Simulation summary

| formula | space group | case | measured | functional | result |
|---|---|---|---|---|---|
| cubic Ni3Sn7 | Im-3m | - | - | r²SCAN | line resistivity at 8 nm linewidth and 300 K (square cross-section, r2SCAN) 78.3 micro-ohm cm |
| triclinic Bi4O7 | P-1 | (1-10) surface | - | r2SCAN+rVV10 | surface energy per unit area 0.79 J/m2 |
| monoclinic Zn2Si2As3P | C2 | - | - | HSE06 | computed VBM–CBM gap 1.79 eV |
| tetragonal Sm5Ir2Bi | I4/mcm | - | - | r²SCAN | ΔH_f -0.82 eV atom⁻¹ |
| monoclinic PtTeI2 | P2_1/m | - | - | r2SCAN+rVV10 | volume per atom 30.5 Å³/atom |
| YTa3O9 | P21/m | - | - | r2SCAN+rVV10 | density 8.09 g cm⁻³; formation energy with respect to competing phases 2 meV atom⁻¹; atomisation energy per atom 7.59 eV atom⁻¹ |
| rhombohedral CaSn2As2 | R-3m | - | - | r2SCAN+rVV10 | total magnetic moment per atom 0.00 μ_B/atom |
| tetragonal LaI2 | I4/mmm | - | volume = 35.81 Å³/atom (diffraction) | vdW-DF3-opt2 | volume per atom 35.2 Å³/atom |
| rhombohedral La6Rh3Pd | R3 | - | - | r²SCAN | ΔH_f -0.68 eV atom⁻¹ |
| monoclinic KBaBO3 | C2/m | - | - | r²SCAN | computed VBM–CBM gap 4.09 eV |
| monoclinic MoGeAs | C2/m | - | - | r²SCAN | B_0 146 GPa |
| CIF3 | Cmce | (025) surface | - | r2SCAN+rVV10 | surface energy per unit area 0.11 J/m2 |